Calculated properties

[r²SCAN] (110) tetragonal PtZn₄ surface (I4/m, tetragonal): surface energy γ = 1.3 J m⁻²
[r²SCAN] orthorhombic K₆AlAs₂ (Ibam, orthorhombic) (remark: the magnetic order is undecided): net spin moment = 0.1 μ_B/atom
[a photodiode's simulation (drift-diffusion, with HSE06's gap and AMSET on r2SCAN's bands)] Ca2AsI (R-3m): photodetector bandwidth = 1.52 GHz, bandwidth × quantum efficiency = 1.52 GHz, photodiode saturation current density = 78.7 A/cm², QE (λ = 355 nm) = 100 %
[r²SCAN] (100) half-Heusler MnNiAs surface: surface energy γ = 1.4 J m⁻²
[r2SCAN+U] CrO2 (Pbcn): compression modulus = 229 GPa; vs measured: CrO2 (P42/mnm): bulk modulus = 235 GPa (powder, high-pressure X-ray diffraction)
[r2SCAN+U] tetragonal CdMnO₂ (I4̄2d, tetragonal): density = 5.62 g/cc, decomposition energy (negative if stable) = 57 meV per atom
[r²SCAN] tetragonal MnCo₂Ga₄ (P4/mmm, tetragonal) (remark: the magnetic order is undecided): net spin moment = 0.0 μ_B/atom
[r2SCAN+rVV10] MgIn4N5 (I-4), (132) surface: surface energy γ = 1.7 J m⁻²
[r2SCAN+rVV10] trigonal ordered HgTa₀.₅Nb₀.₅HS₂ (P3m1, trigonal): formation enthalpy = -0.8 eV per atom
[r²SCAN] monoclinic CsGaP₂ (P2₁, monoclinic): modulus of elasticity in shear = 21 GPa, Young's modulus = 52 GPa
[G₀W₀@r2SCAN] tetragonal SrCu₂Ga₈ (I4/mmm, tetragonal), start: r²SCAN: G0W0 electron lifetime at 2 eV = 14.6 fs, mean free path for inelastic scattering of 2 eV electrons at the G0W0 level = 9.5 nm, G0W0 hole lifetime at 2 eV = 10.3 fs, hole λ_inel (2 eV, G₀W₀) = 6.9 nm, mean free path for inelastic scattering of 5 eV electrons at the G0W0 level = 2.4 nm
[HSE06] monoclinic Gd₂MoO₆: theoretical direct gap E_g^dir = 3.46 eV, theoretical band gap in the presence of spin-orbit coupling = 3.45 eV; vs measured: band gap = 3.28 eV (powder, absorption edge from reflection spectrum)
[G₀W₀@r2SCAN (with r2SCAN's spin-orbit coupling added)] tetragonal CsBa₂GeO₄F (I4/mcm, tetragonal): theoretical minimum direct band gap (G0W0+SOC) = 6.92 eV, theoretical energy difference between the lowest direct and fundamental quasiparticle gaps (G₀W₀ including spin–orbit coupling) = 0.33 eV
[r2SCAN+rVV10] triclinic ReB₂S₄ (P1̄, triclinic): net spin moment = 0.0 μ_B/atom
[r²SCAN] NiMn5N5 (C2/m): formation enthalpy = -0.5 eV per atom
[r²SCAN] rhombohedral Y₂SnO₂S₂ (R3̄m, rhombohedral): net spin moment = 0.0 μ_B/atom
[r2SCAN, with independent particles] Ti2C (P42/mnm): optical constant k of the film at 365 nm = 2.20, film n at 365 nm = 2.76
[r²SCAN] (112̄2) hexagonal Sc₂MoTc₃ surface (P6₃/mmc, hexagonal): E_vac − E_F = 3.8 eV
[r²SCAN] (101̄2) hexagonal ZrN surface (P6₃/mmc, hexagonal): E_vac − E_F = 3.5 eV; vs measured: ZrN (Fm-3m): work function = 3.9 eV
[Boltzmann equation in r2SCAN] tetragonal Si₇S₄ (I4̄2m, tetragonal), temperature: 300: mean phonon thermal conductivity at 300 K calculated with the r2SCAN functional = 6 W/(m·K), lowest directional κ_L at 300 K (r2SCAN, phonon BTE) = 5.46 W/(m·K), lattice thermal conductivity anisotropy ratio κ_max/κ_min at 300 K (BTE, r2SCAN) = 1.28, r2SCAN Boltzmann-equation mean phonon linewidth relative to frequency at 300 K = 1.23 %, fraction of the phonon thermal conductivity carried by interband tunneling at 300 K (r2SCAN BTE) = 2.37 %
[r2SCAN+rVV10] CsRb3(SeH)2I2 (R-3m): compression modulus = 12 GPa
[r2SCAN+U with independent particles and r2SCAN+U's gap] orthorhombic CuFeO(PO₄) (Pnma, orthorhombic), gap: own, wavelength: 589, thickness: 30: optical absorption coefficient α at 589 nm = 3.10 per μm, maximum theoretical power conversion efficiency (PCE) of a solar absorber layer 30 nm thick = 7.4 %, ion-clamped dielectric constant within the independent-particle approximation (IPA) = 4.53
[r²SCAN] tetragonal ErFe₂Ge₂C (P4/mmm, tetragonal): modulus of elasticity in shear = 72 GPa, Young's modulus = 183 GPa
[AMSET without the carriers' screening of phonons (r2SCAN's bands fitted to HSE06's, with spin-orbit coupling)] chalcopyrite AgGaTe₂, temperature: 600, bands: hse06, carriers: electrons, doping: 19: relative contribution of polar optical phonons to electron scattering in the pure crystal at 600 K = 90 %, electron POP scattering rate at 600 K (undoped crystal) = 24.6 per ps, AMSET-predicted Seebeck coefficient α at 600 K for 10¹⁹ cm⁻³ electron doping = -126 μV/K
[HSE06] hexagonal MgWC₂ (P6₃/mmc, hexagonal), no spin: formation enthalpy = 0.3 eV per atom
[r2SCAN+rVV10] orthorhombic SiS₂ (Ibam, orthorhombic): density = 2.10 g/cc, decomposition energy (negative if stable) = 7 meV per atom, cohesive energy = 4.40 eV per atom; vs measured: density = 2.02 g/cm³ (orthorhombic), cohesive energy = 4.21 eV per atom (heats of formation)
[r2SCAN+rVV10] tetragonal BaMgSnBi (P4/nmm, tetragonal): density = 6.06 g/cc, cohesive energy = 3.17 eV per atom, N(E_F) = 0.325 per eV per atom
[r²SCAN] orthorhombic Ca₇ZrIrZn (Cmcm, orthorhombic): density = 3.03 g/cc, decomposition energy (negative if stable) = 14 meV per atom, cohesive energy = 3.12 eV per atom, N(E_F) = 0.96 per eV per atom
[r2SCAN+rVV10] HfNb5 (P-3m1): net spin moment = 0.0 μ_B/atom
[r2SCAN+rVV10] orthorhombic HgZn₂Al₂ (Immm, orthorhombic): charge-current spin polarization P_j (majority spin positive) = 0.00 %, rms Fermi velocity = 13.64 10⁵ m/s, minimum directional plasma frequency = 8.06 eV, ρλ figure of merit = 8.1 10⁻¹⁶ Ω m², minimum ρλ over the transport axes = 7.0 10⁻¹⁶ Ω m², ρ_0λ along the worst transport axis = 10.0 10⁻¹⁶ Ω m²
[HSE06] trigonal LiCa₃Mg₅P₅S (P3m1, trigonal): volume per atom = 21 Å³ per atom
[r²SCAN] (111) tetragonal ScMnPt₂ surface (P4/mmm, tetragonal): surface energy γ = 1.4 J m⁻²